Computed values

Calculations on Cd5PbS5Te (P3m1) with HSE06 yield a formation energy of -0.62 eV/atom. Calculations on CaAu5Ge2 (#71) with PBEsol (remark: without LO-TO splitting) yield a highest zone-center phonon of 231 cm-1. Calculations on C10H6Cl2AuI4N2 (P-1) (-2% biaxial strain in the (001) plane) with r²SCAN+D3(BJ) yield a longest distance from H to its first shell of neighbours of 1.082 Å and a strain normal to the (001) plane of 3.242 %. Calculations on ZnPtSn (#216) with PBEsol yield a formation energy of -0.45 eV/atom. With MS2, we obtain for H8N2ClF (#216) (at 7.5 GPa) an electron effective mass of 0.44 m_e. Calculations on BaIn6Al2 (#123) with r²SCAN+SOC (remark: doubtful) yield a density of states within about 0.2 eV of the Fermi level of 0.550 states/eV per atom. With r²SCAN+D3(BJ), we obtain for Zr2TiMoS8 (#164) a volume of 20.5 Å³/atom. Calculations on InGa2TeSe2 (P3m1) (+2% biaxial strain in the (0001) plane, other dimensions held) with HSE06+D3 yield a theoretical band gap of 0.69 eV. Calculations on CrMn2Pt (#225) with PET-OMat-S (machine-learned potential) yield a volume of 14.1 Å³/atom. Calculations on Pb3SnHgSe5 (R3m) with PET-OMat-S (machine-learned potential) yield a lowest optical phonon at the zone centre (negative if imaginary) of 17.02 cm⁻¹. Calculations on Co3GeO4 (I-42m) with HSEsol yield a largest spin moment on one atom of 2.379 μB. With PBEsol, we obtain for KGaSnS4 (#82) (remark: doubtful) a hole mass (harmonic mean over directions) of 1.231 m_e. With EAM (force field), we obtain for Fe7Pt (#139) a bulk modulus of 204 GPa. Calculations on CuAl2-type Mo2B with mBEEF yield a theoretical band gap of 0.00 eV. When it is measured, the band gap is 0 eV (a metal, no gap). Calculations on PbGeAs2O8 (#12) with r²SCAN yield a shear modulus (Hill average) of 48.00 GPa, a Young's modulus (Hill average) of 118.9 GPa, a Poisson's ratio (Hill average) of 0.238, a longitudinal speed of sound in a polycrystal of 4.914 km/s and a transverse speed of sound in a polycrystal of 2.881 km/s. With PBE0@PBE, we obtain for Al2SeS (#187) a theoretical band gap of 2.62 eV.